Calculated properties

Formula; Space group; Method; Remark; Electronic thermal conductivity by Wiedemann Franz at 300 K [W/(m K)]; Bulk over shear modulus; Longitudinal sound speed [km/s]; Transverse sound speed [km/s]; Mean sound speed [km/s]; Debye temperature [K]; Minimum lattice thermal conductivity [W/(m K)]; experiment
Rh2PtIn; P4/mmm; r2SCAN meta-GGA; metallic, and in good metals electrons carry most of the heat; 70; 2.69; 4.83; 2.41; 2.70; 323; 0.87; -
SrPd2P2; P4/mmm; r2SCAN meta-GGA; metallic, and in good metals electrons carry most of the heat; 25; 2.31; 4.83; 2.53; 2.83; 322; 0.81; SrPd2P2 (I4/mmm): Debye temperature = 302 K (single crystal, calorimetric, relaxation calorimetry)